In the lab, AgCl (Fm-3m) shows a volume of 21.33 Å³/atom (diffraction). We ran PBE on TlI-type AgCl (space group Cmcm) and found that its volume is 21.4 Å^3/atom.
We ran r²SCAN on tetragonal VFe2 (space group I4/mmm) and found that its volume is 12.3 Å^3/atom.